Computed values

Task: estimate the WC result for the (111) surface of Pd in Fm-3m (9.0 Å film).
Answer: electron work function 5.38 eV
When the (111) surface of Pd (Fm-3m) is measured, the work function is 5.55 eV ((111) face).

Task: estimate the DFT (r2SCAN) result for the (001) surface of Ag in Fm-3m (12.2 Å film).
Answer: electron work function 4.19 eV
Experimentally, it has a work function of 4.64 eV (fcc, single crystal, (001) face).

Q: What does DFT (r2SCAN) give for a (001)-oriented slab of NiAl₂ (~12 Å slab cut parallel to the {001} planes of the tetragonal parent structure)?
A: The electron work function is 4.12 eV.

Task: estimate the DFT (LDA) result for the (001) surface of Ti3CN2 in I4/mmm (19.1 Å film).
Answer: electron work function 3.36 eV

Task: estimate the DFT (PBE) result for the (100) surface of WMoSi4 in C2/m (7.9 Å film).
Answer: electron work function 4.48 eV

Task: estimate the DFT (LDA) result for a free-standing 2D crystal of tetragonal PbZrS₂F₂ in P4mm (3L) (remark: doubtful).
Answer: electron work function 7.11 eV

Task: estimate the SCAN result for a neutral tellurium vacancy defect (next to 4 Bi, 1 In and 1 Sb) in a sheet of Bi₂InSbTe₆ (supercell size: 20 atoms) (remark: doubtful).
Answer: electron work function 4.61 eV

Q: What does DFT (PBEsol) give for the (1 0 0) tetragonal AlSb surface in I-4m2 (10.9 Å thick film)?
A: The electron work function is 4.32 eV.
In the lab, AlSb (zincblende, F-43m) shows a work function of 4.86 eV.

Task: estimate the WC result for the (11-20) surface of CSi3 in P3m1 (10.1 Å film).
Answer: electron work function 4.60 eV

Task: estimate the WC result for a neutral Sb vacancy (3-fold site) in a sheet of Sb2Se3 (30-atom cell) (remark: doubtful).
Answer: electron work function 5.32 eV

Q: What does DFT (PBE) give for a (100)-oriented slab of LaNi₂Si₂ (≈8-Å-thick layer, indices in the ordered crystal's lattice basis)?
A: The electron work function is 3.48 eV.

Task: estimate the DFT (LDA) result for the (0 0 1) orthorhombic Co₂NiSi₆ surface in Immm (22.5 Å thick film).
Answer: electron work function 5.16 eV